DFT results

Ag1 Ir1 Ru1 Ti1 (#156)
functional: LDA
cell volume per atom: 14.5 Å3/atom

Ga3N2Sb (I-4m2)
functional: PBEsol
DOS near E$_F$ (about ±0.2 eV): 0.379 states/eV per atom

B2 IrAl, -1% biaxial strain parallel to (001)
functional: r2SCAN
calculated bandgap: 0.00 eV

Cd1 Te1 (#36)
functional: LDA
cell volume per atom: 32.6 Å3/atom
measured: Cd1 Te1 (F-43m): volume = 34.01 Å³/atom (diffraction)